Simulation summary

## ZnCdMgSe3 [P1, #1]
vdW-DF2 results
average electron effective mass: 0.10 mₑ

## r-boron nitride, -1% [11-20] uniaxial strain
HSE06 results
calculated energy band gap: 5.34 eV
observed: unstrained BN (3-layer polytype, R3m): optical gap 5.95 eV (8 K, micro-photoluminescence)